Simulation summary

| formula | space group | case | functional | remark | result | expt. |
|---|---|---|---|---|---|---|
| dhcp Al | P63/mmc | +1% biaxial strain in the (0001) plane | r2SCAN | - | mean atomic volume 16 A^3/atom | unstrained Al (Fm-3m): volume 16.41 Å³/atom (diffraction) |
| In | I4_1/amd | - | RPBE | - | mean density of states in a window of roughly ±0.2 eV centred on EF 0.562 states/eV per atom; average vF 12.64 10⁵ m/s | - |
| nickel telluride (NiTe) | R3m | - | WC | - | mean density of states in a window of roughly ±0.2 eV centred on EF 0.545 states/eV per atom | - |
| lanthanum nickel oxide (La2NiO4) | Fmmm | +2.4% biaxial strain in the (110) plane | PBEsol | - | total magnetic moment per atom 0.0 μ_B/atom | - |
| alpha-PbO2-type SnO2 | - | - | rigid-ion Morse (force field) | - | mean atomic volume 12 A^3/atom | SnO2 (P42/mnm): volume 11.92 Å³/atom (diffraction) |
| CaF2-type PtAl2 | - | -2% biaxial strain in the (001) plane | MEAM (force field) | - | softest optical mode frequency at q = 0 (negative if unstable) 167.9 1/cm | - |
| hafnium vanadium nitride (HfV3N4) | R-3m | - | PBEsol | - | formation energy -1.3 eV/atom | - |
| yttrium aluminum oxide (YAlO3) | R-3c | +2.25% shear strain between [0001] and [1-100] | PBEsol | - | E_strained − E_unstrained 1.884 meV/atom; shear stress σs 2.660 GPa | - |
| strontium hafnium titanium oxide (Sr2HfTiO6) | P4mm | - | PBE | - | crystal density 6.223 g/cm^3; mean nearest-neighbour distance 2.143 Å; unit-cell edge length a 4.053 Å; c-axis lattice parameter 8.082 Å; shortest Ti nearest-neighbor distance 1.877 Å | - |
| strontianite (SrCO3) | Pnma | - | PET-OMat-S (machine-learned potential) | - | mean atomic volume 14 A^3/atom | volume 12.95 Å³/atom (diffraction) |
| gallium aluminum antimonide (Ga2AlSb3) | P3m1 | -1% biaxial strain in the (10-10) plane | HSEsol | - | calculated energy band gap 0.7 eV | - |
| Mo2S3Se | P3m1 | +3.6% uniaxial strain along [1-100], other dimensions held | GFN1-xTB (tight binding) | doubtful: it relaxed to a cell whose proportions differ from the given one's by over 8% | reciprocal of the direction-averaged inverse hole effective mass 1.248 m0; E_strained − E_unstrained 9.902 meV/atom; axial stress under uniaxial loading (tensile positive) 4.561 GPa | - |
| Ac-Zn-Sn compound Ac2ZnSn | Fm-3m | -0.5% biaxial strain in the (001) plane | LDA | - | mean atomic volume 30 A^3/atom | - |
| CdHgSSe | Pmm2 | - | RPBE | - | mean atomic volume 30 A^3/atom | - |
| Fe-Co-Ni compound Fe4Co3Ni | Cmmm | +1.5% uniaxial strain along [010], other dimensions held | MEAM (force field) | - | E_strained − E_unstrained 1.840 meV/atom; axial stress under uniaxial loading (tensile positive) 3.334 GPa | - |
| Cd2HgS3 | I-4m2 | +2% biaxial strain in the (001) plane, other dimensions held | Stillinger-Weber (force field) | - | softest optical mode frequency at q = 0 (negative if unstable) 80.62 1/cm | - |